Simulation summary

PSe in P21/c, (20-1) surface by r2SCAN+rVV10 => surface energy 0.15 J/m2
intermetallic Lu3HfCu4Sn4 in P-43m, #215 by r2SCAN => formation energy -0.53 eV/atom
ThIrSb3 (thorium iridium antimonide) in Pbcm, #57, (101) surface by r2SCAN => work function 4.28 eV
Bi2Sb2Te in R-3m, #166, (01-15) surface by r2SCAN+rVV10 => surface energy 0.36 J/m2
KWO3 (potassium tungsten oxide) in Pm-3m, #221 by r2SCAN+rVV10 => formation energy -2.39 eV/atom
Pd2Pt in P-3m1, (10-10) surface by r2SCAN+rVV10 => surface energy 2.21 J/m2
NbTeS4 in P21/c, #14 by r2SCAN => resistivity times mean free path 37.7 10⁻¹⁶ Ω m², resistivity times mean free path, along the best axis 19.6 10⁻¹⁶ Ω m², spin polarisation of the current, negative for the minority spin 0.00 %
intermetallic TaCo4Ga3 in P4/mmm, #123 by r2SCAN => shear modulus 92 GPa, Young's modulus 236 GPa
intermetallic Cs3Pt3In5 in P-6m2, #187 by r2SCAN => contrast of the reflectance between polarisations at 633 nm 4 points, mean ε2 of the transitions between bands from 800 to 2500 nm 11.6, mean absorption of a small sphere in water from 700 to 1350 nm 7.3 μm² per μm³, mean absorption of a small sphere in water from 400 to 700 nm 27.1 μm² per μm³
HgCd2SeS2 in Cmc21, #36 by strained cells' levels (r2SCAN, without spin-orbit coupling) => electrons' deformation potential 4.4 eV
AgCuO2 (silver copper oxide) in C2/m, #12 by r2SCAN => volume 12.0 Å³/atom; vs experiment: AgCuO2 (R-3m): volume 12.39 Å³/atom (diffraction)
Ta5SiSb2 in I4/mcm, #140, (110) surface by r2SCAN+rVV10 => work function 4.30 eV
FeTi2SbO8 in C2/m, #12 by r2SCAN+U => net magnetic moment 0.00 μB/atom
In4AsP3 in P-43m, #215 by BSE on r2SCAN => linear dichroism of the P K edge 0.00 Mb, depth of the P K edge's first peak under the conduction band by the Bethe-Salpeter equation -1.5 eV
La2BiTe3 (lanthanum bismuth telluride) in P-4m2, #115, pair: Bi Te by PET-MAD, in a cluster expansion on structures that the potential relaxed and DFT didn't (remark: not scaled to DFT) => ordering energy by a learned potential's cluster expansion, scaled to DFT 97 meV per atom
LiZnGaAs2 (lithium zinc gallium arsenide) in P-4m2, #115 by r2SCAN => volume 19.4 Å³/atom